DFT results

formula & space group & system & method & calculated Eg (direct) [eV] & measured \\
\hline
HfCO₄ & No. 9 & - & HSE06@PBE & 6.469 & - \\
CO₂ & No. 15 & - & PBE & 6.872 & - \\
δ-GaSe & - & - & HSE06@PBE & 1.544 & GaSe (P63mc): band gap 2.3 eV (film, 3 layers, 77 K, scanning tunnelling spectroscopy) \\
ZnGePAs & I212121 & -2% uniaxial strain along [010] & HSE06@PBE & 1.263 & - \\
GaAlS₃ & No. 9 & under biaxial strain of -0.75% in the (001) plane & PBE+D3(BJ) & 2.288 & - \\
YIn₅N₆ & No. 164 & - & rSCAN & 0.831 & - \\
TiOF2 & P4/mmm & at 3 GPa & GW (G₀W₀@LDA) & 4.254 & - \\
NaLi7O4 & P-43m & +4.5% shear strain between [110] and [001] & WC & 4.287 & - \\
rhombohedral BiFeO3 & R3c & +1.5% biaxial strain in the (0001) plane & PBEsol & 0.866 & - \\
GaN & - & under biaxial strain of +0.5% in the (0001) plane & GW (G₀W₀@PBE) & 3.060 & unstrained GaN (P63mc): band gap 3.36 eV (bulk) \\
HfTi₃O₈ & No. 12 & sheared by +3.6% between the [001] and [010] axes & GW (G₀W₀@PBE) & 3.326 & - \\
BeZnS2 & R3m & +2% biaxial strain in the (0001) plane & PBEsol & 3.147 & - \\